DFT results

Hf2ZrTi3H6 (Pm), ε_[001] = -1.2%, uniaxial | PBE | lattice constant a: 5.687 Å | lattice constant b: 3.130 Å | lattice constant c: 7.673 Å | density: 7.292 g/cm³ | mean distance to the nearest neighbour: 1.914 Å | shortest distance from H to its first shell of neighbours: 1.858 Å
InGa3N4 (P3m1) | r2SCAN | lattice constant a: 3.267 Å | lattice constant c: 10.72 Å | density: 6.370 g/cm³ | mean distance to the nearest neighbour: 1.962 Å
orthorhombic PtSi (Pnma), -1% biaxial strain in the (001) plane | PBE | lattice constant a: 5.600 Å | lattice constant b: 3.599 Å | lattice constant c: 6.036 Å | density: 12.19 g/cm³ | mean distance to the nearest neighbour: 2.434 Å | shortest distance from Si to its first shell of neighbours: 2.434 Å; vs experimental value: PtSi (Pnma): a = 5.577 Å (diffraction, on the paper's own axes); unstrained PtSi (MnP type, Pnma): density 12.4 g/cm³
HfZr2N3 (Immm) | PBEsol | lattice constant a: 3.205 Å | lattice constant b: 4.530 Å | lattice constant c: 9.627 Å | density: 9.575 g/cm³ | mean distance to the nearest neighbour: 2.248 Å
Hf3ZrO8 (Amm2), ε_[010] = -0.8%, uniaxial | PBEsol | lattice constant a: 3.578 Å | lattice constant b: 7.063 Å | lattice constant c: 10.29 Å | density: 9.635 g/cm³ | mean distance to the nearest neighbour: 2.058 Å | shortest distance from Zr to its first shell of neighbours: 2.063 Å
TbCoHg (Pnma) | PBE | lattice constant a: 7.334 Å | lattice constant b: 3.913 Å | lattice constant c: 16.70 Å
ZrSnSe4 (P-4m2), at 4 GPa | PBE | lattice constant a: 4.571 Å | lattice constant c: 6.960 Å | density: 6.003 g/cm³ | mean distance to the nearest neighbour: 2.656 Å | shortest distance from Sn to its first shell of neighbours: 2.699 Å | longest distance from Sn to its first shell of neighbours: 2.699 Å
ZrMoCN (P-3m1), +3% biaxial strain in the (0001) plane | PBEsol | lattice constant a: 3.115 Å | lattice constant c: 11.15 Å | density: 7.555 g/cm³ | mean distance to the nearest neighbour: 2.242 Å | shortest distance from Zr to its first shell of neighbours: 2.317 Å | longest distance from Zr to its first shell of neighbours: 2.356 Å
AgIn3 (I4/mmm), (001) biaxial strain, ε = -1% | PBEsol | lattice constant a: 4.455 Å | lattice constant c: 8.912 Å | density: 8.493 g/cm³ | mean distance to the nearest neighbour: 3.150 Å | shortest distance from Ag to its first shell of neighbours: 3.150 Å | longest distance from Ag to its first shell of neighbours: 3.150 Å
PtNi2 (Immm) | PBEsol | lattice constant a: 2.632 Å | lattice constant b: 3.562 Å | lattice constant c: 7.739 Å | density: 14.30 g/cm³ | mean distance to the nearest neighbour: 2.538 Å | shortest distance from Pt to its first shell of neighbours: 2.549 Å
CuAlTe2 (P3m1), -1% biaxial strain in the (0001) plane | PBEsol | lattice constant a: 4.194 Å | lattice constant c: 7.005 Å | density: 5.381 g/cm³ | mean distance to the nearest neighbour: 2.540 Å | shortest distance from Te to its first shell of neighbours: 2.503 Å | longest distance from Te to its first shell of neighbours: 2.709 Å; vs experimental value: unstrained CuAlTe2 (chalcopyrite, I-42d): density 5.5 g/cm³
Hf4ZrTa5Si6 (P3) | PBEsol | lattice constant a: 7.674 Å | lattice constant c: 5.320 Å | density: 11.49 g/cm³ | mean distance to the nearest neighbour: 2.644 Å
CdHgSe2 (P3m1), (11-20) biaxial strain, ε = -1.5% | PBEsol | lattice constant a: 4.301 Å | lattice constant c: 6.956 Å | density: 6.907 g/cm³ | mean distance to the nearest neighbour: 2.633 Å | shortest distance from Se to its first shell of neighbours: 2.626 Å | longest distance from Se to its first shell of neighbours: 2.652 Å
Ba2HgFeS4 (P4/mmm), (110) biaxial strain, ε = +1% | PBEsol | lattice constant a: 4.552 Å | lattice constant c: 10.69 Å | density: 4.942 g/cm³ | mean distance to the nearest neighbour: 2.519 Å | shortest distance from S to its first shell of neighbours: 2.276 Å | longest distance from S to its first shell of neighbours: 2.365 Å
Ta2Si2CGe3 (Cmm2) | LDA (remark: doubtful: the cell's symmetry or starting geometry may have kept it from a lower structure) | lattice constant a: 8.508 Å | lattice constant b: 16.11 Å | lattice constant c: 3.659 Å | density: 8.582 g/cm³ | mean distance to the nearest neighbour: 2.267 Å | shortest distance from Ge to its first shell of neighbours: 2.412 Å
Hf2Ti2C3N (R-3m), -1.5% uniaxial strain along [0001] | PBE | lattice constant a: 3.187 Å | lattice constant c: 30.33 Å | density: 9.386 g/cm³ | mean distance to the nearest neighbour: 2.217 Å | shortest distance from Hf to its first shell of neighbours: 2.220 Å | longest distance from Hf to its first shell of neighbours: 2.296 Å
Lu2FeCo3 (P63/mmc) | PBE | lattice constant a: 5.085 Å | lattice constant c: 7.980 Å
PbCdS2 (P3m1) | PBE | lattice constant a: 4.259 Å | lattice constant c: 7.819 Å | density: 5.188 g/cm³ | mean distance to the nearest neighbour: 2.641 Å | shortest distance from S to its first shell of neighbours: 2.572 Å | longest distance from S to its first shell of neighbours: 2.787 Å
WMo2Al (Ama2), ε_[001] = -2.4%, uniaxial | r2SCAN | lattice constant a: 4.955 Å | lattice constant b: 7.100 Å | lattice constant c: 6.860 Å | density: 11.08 g/cm³ | mean distance to the nearest neighbour: 2.534 Å | shortest distance from Al to its first shell of neighbours: 2.724 Å
Pt3In3Sn2 (Pmm2), (100) biaxial strain, ε = +0.5% | PBE (remark: doubtful: the k-mesh, or the interpolation on it, may be too coarse) | lattice constant a: 3.012 Å | lattice constant b: 8.668 Å | lattice constant c: 7.124 Å | density: 10.42 g/cm³ | mean distance to the nearest neighbour: 2.798 Å | shortest distance from In to its first shell of neighbours: 2.781 Å
AgCu5I6 (Pm), ε_[010] = +0.75%, uniaxial | PBE | lattice constant a: 7.534 Å | lattice constant b: 4.376 Å | lattice constant c: 10.70 Å | density: 5.588 g/cm³ | mean distance to the nearest neighbour: 2.652 Å | shortest distance from I to its first shell of neighbours: 2.624 Å
Fe2NiSi (F-43m), at 15 GPa | PBEsol | lattice constant a: 5.455 Å | density: 8.123 g/cm³ | mean distance to the nearest neighbour: 2.362 Å | shortest distance from Fe to its first shell of neighbours: 2.362 Å | longest distance from Fe to its first shell of neighbours: 2.362 Å | change in volume: -5.815 %; vs experimental value: Fe2NiSi (inverse Heusler, Hg2CuTi type, F-43m) at ambient pressure: a = 5.671 Å (XRD refinement)
willemite-II Si3N4 (I-43d), -1.5% biaxial strain in the (111) plane | PBE | lattice constant a: 6.438 Å | density: 3.493 g/cm³ | mean distance to the nearest neighbour: 1.738 Å | shortest distance from Si to its first shell of neighbours: 1.736 Å | longest distance from Si to its first shell of neighbours: 1.750 Å | strain normal to the (111) plane: 0.669 %; vs experimental value: unstrained Si3N4 (β, P63/m): density 3200 kg/m³, or 3.2 g/cm³
In2GaAlO6 (Cm), (100) biaxial strain, ε = -3.6% | r2SCAN | lattice constant a: 12.76 Å | lattice constant b: 3.082 Å | lattice constant c: 5.735 Å | density: 6.237 g/cm³ | mean distance to the nearest neighbour: 1.911 Å | shortest distance from Al to its first shell of neighbours: 1.738 Å